[r2SCAN meta-GGA] monoclinic Cu2Fe4S7 in C2: highest magnetic moment on any atom = 3.34 μ_B, μ_0M_s = 0.00 T, FM stabilisation energy against the most favourable competing order = -468 meV per magnetic atom
[r2SCAN+U] orthorhombic BiFeO3 in Pmc21: computed band gap Eg = 2.8 eV
[r2SCAN meta-GGA] Fe3Rh in R-3m: magnetization M = 2.4 μ_B/atom [experiment: Fe0.75Rh0.25 (alloy): saturation moment per atom 2.39 μB (0 K)]
[r2SCAN meta-GGA] tetragonal Be2Pd2V in P4mm: magnetization M = 0.2 μ_B/atom
[PBE0] rhombohedral CN3Sb in R-3c: formation enthalpy = 0.4 eV atom⁻¹
[r2SCAN+rVV10] orthorhombic Li5OP in Cmc21: formation enthalpy = -1.3 eV atom⁻¹
[DFT (PBE)] orthorhombic CoNaO4P in Aem2: cell volume per atom = 14 Å3/atom [experiment: CoNaO4P (P21/c): volume 13.75 Å³/atom (150 K, diffraction)]
[r2SCAN meta-GGA] α-Cl2Hg3S2: r2SCAN-calculated ε_inf = 4.94
[DFT (PBE)] orthorhombic NiSc3Si3 in Imm2: formation enthalpy = -0.8 eV atom⁻¹
[r2SCAN meta-GGA] orthorhombic MnOsRu in Amm2: cell volume per atom = 14 Å3/atom
[r2SCAN meta-GGA] GaHfTaO6 in P312: r2SCAN-calculated ε_inf = 4.91
[r2SCAN+U+rVV10] rhombohedral F6ReV in R-3: highest magnetic moment on any atom = 2.20 μ_B, μ_0M_s = 0.00 T, FM stabilisation energy against the most favourable competing order = -59 meV per magnetic atom
[HSE06 hybrid DFT] tetragonal FeGaMnS4 in I-4: highest magnetic moment on any atom = 4.24 μ_B, μ_0M_s = 0.00 T, FM stabilisation energy against the most favourable competing order = -163 meV per magnetic atom
[r2SCAN+rVV10] NaLaSe2 in R-3m: decomposition energy for Se(s) loss = 3.15 eV per Se atom, mass of selenium liberated in step 1 relative to initial sample mass = 8.2 %
[r2SCAN meta-GGA] MnSiP2 in I-42d: max. AM spin splitting = 0.26 eV, average AM spin splitting = 0.042 eV, altermagnetic (AM) stabilisation energy ΔE = min(E_non-AM) − min(EAM) = 35.3 meV per magnetic atom
[r2SCAN+rVV10] orthorhombic AuBi2Na5 in Pmm2: magnetization M = 0.0 μ_B/atom
[DFT (PBE)] Cs2Zn3S4 in C222: cell volume per atom = 26 Å3/atom
[PBE with spin-orbit coupling, by independent particles and with the shift to HSE06's gap, where absorption reaches 1 per μm] rhombohedral AuCl2Li in R-3m, gap: HSE06, wavelength: 589, thickness: 500 (remark: by direct transitions alone, 0.88 eV above the indirect gap): photon energy at which the absorption coefficient reaches 1 μm⁻¹ with spin-orbit coupling = 4.61 eV
[DFT (PBE)] cubic BHfRu3 in Pm-3m: cell volume per atom = 14 Å3/atom
[DFT (PBE)] tetragonal Cr2O5P in I41/amd: highest magnetic moment on any atom = 2.68 μ_B, μ_0M_s = 0.00 T, modulus of the electron spin polarization P(EF) = 0.0 %, FM stabilisation energy against the most favourable competing order = -98 meV per magnetic atom
[HSE06 hybrid DFT] NaLuO2 in Fd-3m: computed band gap Eg = 5.7 eV
[r2SCAN+U] monoclinic MnO5Pb4 in P21/m: cell volume per atom = 20 Å3/atom
[r2SCAN meta-GGA] monoclinic CuO4Re in C2: density = 3.64 g/cm3, signed distance to the hull of all other phases (positive above) = 39 meV/atom, atomisation energy per atom = 5.20 eV atom⁻¹ [experiment: CuO4Re (phase not stated): density 5.7 g/cm³]
[DFT (PBEsol)] cubic B12Y in Fm-3m, compare: mixture: GGA-PBEsol bandgap Eg = 0.00 eV [experiment: band gap 0 eV (a metal, no gap)]
[r2SCAN+rVV10] cubic AgO3Sb in Fd-3m: magnetization M = 0.0 μ_B/atom
[r2SCAN+rVV10] tetragonal GeTe5Tl2 in I4/mcm, spin-restricted: density = 7.16 g/cm3, atomisation energy per atom = 2.84 eV atom⁻¹, electronic DOS g(EF) = 0.058 per eV per atom [experiment: GeTe5Tl2 (tetragonal, P4/mbm): density 7.34 g/cm³ (X-ray density)]
[r2SCAN meta-GGA] cubic Ca3F3N in Pm-3m: formation enthalpy = -3.1 eV atom⁻¹
[DFT (PBE)] rhombohedral BiCs3Te3 in R3c: density = 4.46 g/cm3, signed distance to the hull of all other phases (positive above) = 14 meV/atom, atomisation energy per atom = 2.53 eV atom⁻¹
[r2SCAN+rVV10] orthorhombic CsKS3 in Pnma: formation enthalpy = -1.0 eV atom⁻¹
[r2SCAN meta-GGA] orthorhombic F7NaTaTl in Cmcm: magnetization M = 0.0 μ_B/atom
[r2SCAN+rVV10] monoclinic CrH4N2 in C2/c: magnetization M = 0.0 μ_B/atom
[r2SCAN meta-GGA] CeMg7NiIn in Immm: cell volume per atom = 23 Å3/atom